monoclinic Li4Sr3SnGeN6 (Cm, no. 8)
functional: MACE-MPA-0 (machine-learned potential)
cell volume per atom: 14.0 A^3/atom

trigonal Al2BPAs2 (P3m1, no. 156)
functional: LDA
cell volume per atom: 18.7 A^3/atom

tetragonal MgHg2WN4 (I-42m, no. 121)
functional: r2SCAN
cell volume per atom: 15.0 A^3/atom

Ga2In3As3Sb2 (Imm2)
functional: HSE06
cell volume per atom: 28.6 A^3/atom

hexagonal LiSrP (P-6m2, no. 187), -2.4% (11-20) biaxial strain
functional: AM05
cell volume per atom: 21.4 A^3/atom

monoclinic Ba2MgIn3 (Cm, no. 8), at 1 GPa
functional: PBEsol
cell volume per atom: 30.7 A^3/atom

rhombohedral Ca2Zn3S4Te (R3m, no. 160)
functional: PBEsol
cell volume per atom: 24.6 A^3/atom

orthorhombic ordered K0.5Rb0.5O (Imm2, no. 44)
functional: r2SCAN
cell volume per atom: 20.7 A^3/atom

tetragonal KRb3Ag4Se4 (I4mm, no. 107)
functional: r2SCANh
cell volume per atom: 27.7 A^3/atom

cubic Zn3Ge (Pm-3m, no. 221)
functional: r2SCAN
cell volume per atom: 15.6 A^3/atom

LiGaSe2 (P-4m2)
functional: r2SCAN
cell volume per atom: 23.0 A^3/atom
experiment: LiGaSe2 (Pna21): volume 22.98 Å³/atom (diffraction)

monoclinic HgSn2ZnSe4 (C2/m, no. 12)
functional: LDA
cell volume per atom: 22.7 A^3/atom

cubic TiFeCoIn (F-43m, no. 216)
functional: PET-OMAD-S (machine-learned potential)
cell volume per atom: 13.3 A^3/atom

tetragonal RuCo2NiSi8 (P4/mmm, no. 123), +3% (001) biaxial strain
functional: GFN1-xTB (tight binding)
cell volume per atom: 14.8 A^3/atom

scheelite-type calcium molybdenum oxide (I4_1/a, no. 88), uniaxial strain ε = +3% along [110]
functional: HSE06
cell volume per atom: 13.3 A^3/atom
experiment: unstrained CaMoO4 (I41/a): volume 12.99 Å³/atom (298 K, diffraction)

HfWTi2Si4 (Pmm2)
functional: SevenNet-l3i5 (machine-learned potential)
cell volume per atom: 15.7 A^3/atom